First-principles data

[HSE06+D3] delta-aluminium oxide hydroxide (space group Pmn2_1, #31): volume per atom = 7 Å³/atom [observed: volume = 7.05 Å³/atom (diffraction)]
[r²SCAN+D4] aurous iodide (AuI) (space group P4_2/ncm, #138): volume per atom = 33 Å³/atom [observed: volume = 32.48 Å³/atom (diffraction)]
[r²SCAN+D4] C2 N2 S1 (space group Cmcm, #63): volume per atom = 19 Å³/atom [observed: C2 N2 S1 (Pbca): volume = 18.88 Å³/atom (diffraction)]
[r2SCAN] Au3 Ga1 (space group Pmmn, #59): volume per atom = 17 Å³/atom
[r2SCAN] CsScBr3 (space group P63/mmc): volume per atom = 33 Å³/atom
[PBE] lead monosulfide (PbS) (space group Cmcm, #63): volume per atom = 28 Å³/atom [observed: PbS (Fm-3m): volume = 26.06 Å³/atom (250 K, diffraction)]
[PBE] O6 Ti1 V1 Y2 (space group P2_1/c, #14): volume per atom = 12 Å³/atom
[r²SCAN+U] WCl3 (space group R-3c): volume per atom = 23 Å³/atom